Simulation summary

Calculations on a neutral vacant Al site in Al₂Os in I4/mmm (biaxially strained by -1.6% in the (001) plane, cell of 27 atoms) with GGA-PBE yield an average outward breathing displacement of the defect's nearest neighbours of -0.018 Å and a max. displacement of host atoms of 0.174 Å.

With PW91, we obtain for B substituting for C in zinc-blende TiC in F-43m (1 in 16) (remark: doubtful) a net spin magnetic moment per cell of 0.324 Bohr magnetons and a maximum atom-resolved spin moment of 0.125 Bohr magnetons.

Calculations on a (100) slab of CoIrRu in Imm2 (thickness t = 4.0 Å) with GGA-PBE yield an average nearest-neighbor distance ⟨d_NN⟩ of 2.467 Å, a separation of the film's two opposite outermost atomic planes of 2.489 Å and a minimum interatomic distance of 2.380 Å.

With GGA-PBE, we obtain for neutral Cu at an interstitial site in B4 ZnO (Zn-rich environment, 36 atoms per supercell) an E_form of 3.29 eV.

Calculations on GaAlIn₂Se₂Te₂ in Pm with r2SCAN+D4 yield an atomic volume of 30.4 A^3/atom.

Calculations on a (100) slab of Ti₄CN in I4̄m2 (thickness t = 4.2 Å) with r²SCAN yield an electron work function of 3.54 eV.

With GGA-PBEsol, we obtain for the (010) surface of WMo4C5 in Amm2 (21.7 Å film) a near-Fermi-level density of states (DOS, window half-width ≈ 0.2 eV) of 0.313 states/eV per atom.

Calculations on a (010) slab of Al₆MoTi in C2/m (thickness t = 7.6 Å) with GGA-PBE yield a surface energy of 1.82 J/m2.

With DFT-LDA, we obtain for As substituting for S in wurtzite CdS in P63mc (under -0.8% of biaxial strain in the (0001) plane, 25% As) (remark: doubtful) a net spin magnetic moment per cell of 0.008 Bohr magnetons and a maximum atom-resolved spin moment of 0.002 Bohr magnetons.

Calculations on BiSrO₂Cl in Cmcm with HSE yield a theoretical largest E_g near the Fermi energy of 4.510 eV and a theoretical energy of the lowest unoccupied state relative to the highest occupied state of 4.510 eV. Experiment gives it a band gap of 3.5 eV (powder).

With GGA-PBEsol, we obtain for Mg₃SSe₂ in P3̄m1 an atomic volume of 19.2 A^3/atom.

Calculations on a two-dimensional structure of GaSe in P6̄m2 (1-layer) with DFT-LDA yield an EA of 3.90 eV. Measurements on GaSe (phase not stated) find an electron affinity of 3.35 eV.

Calculations on a thin (001)-oriented layer of TiSi₂ (approximately 8 Å thick, with Zr on the outermost Ti sites) with GGA-PBEsol yield a near-Fermi-level density of states (DOS, window half-width ≈ 0.2 eV) of 0.534 states/eV per atom.

Calculations on a two-dimensional structure of α-GeSe (thickness of 2 layers) with HSE06@PBE yield a theoretical band gap E_g of 1.41 eV. Experimentally, GeSe (Pnma) has a band gap of 1.26 eV (nanostructure, 4 layers, diffuse reflectance).

Calculations on a (101) slab of Mn₂BaP₂ in I4/mmm (thickness t = 10.8 Å) with GGA-PBEsol yield a near-Fermi-level density of states (DOS, window half-width ≈ 0.2 eV) of 0.693 states/eV per atom, a spin polarisation near the Fermi level of -38.06 % and a maximum atom-resolved spin moment of 2.561 Bohr magnetons.

Calculations on a (100) slab of Si₂CGe in Pmn2₁ (thickness t = 8.6 Å) with RPBE yield a theoretical smallest direct gap of 0.783 eV.

Calculations on a (010) slab of marcasite-type FeP₂ in Pnnm (thickness t = 11.3 Å) with r2SCAN+rVV10 (remark: doubtful: it includes the strain energy of another functional's geometry) yield a surface energy of 2.11 J/m2.

Calculations on SnSi7 in P3m1 with DFT-LDA yield a near-Fermi-level density of states (DOS, window half-width ≈ 0.4 eV) of 0.093 states/eV per atom.

With PBEsol+D3(BJ)-ATM, we obtain for GaIn₃SbP₃ in R3m a G_H of 30.83 GPa, a VRH Young's modulus of 80.16 GPa, an ω_max(Γ) of the simulation cell of 319.6 1/cm, an enthalpy of mixing ΔH_mix from the P4̄3m end members In₄SbP₃ and Ga₄SbP₃ of 12.46 meV/atom, a Hill-averaged Poisson ratio of 0.300 and a theoretical Vickers hardness (H_v, empirical model) of 4.655 GPa.

Calculations on β-TaNO in P21/c with MACE-MPA-0 (machine-learned potential) yield an atomic volume of 10.9 A^3/atom. Experimentally, it has a volume of 10.76 Å³/atom (diffraction).

Calculations on CsTlIBr2 in P4/mmm with MACE-MPA-0 (machine-learned potential) yield an atomic volume of 44.2 A^3/atom.

With GGA-PBEsol, we obtain for Ni₃Pt₂PdCo₃Fe₃ in Pm a theoretical band gap E_g of 0.00 eV.

With GGA-PBEsol, we obtain for a two-dimensional structure of ordered GaTe₀.₅S₀.₅ an average two-dimensional elastic modulus E_2D of 66.35 N/m.

Calculations on a (100) slab of AgInTe₂ in P4̄2₁m (thickness t = 11.0 Å) with GGA-PBE yield a surface energy of 0.11 J/m2.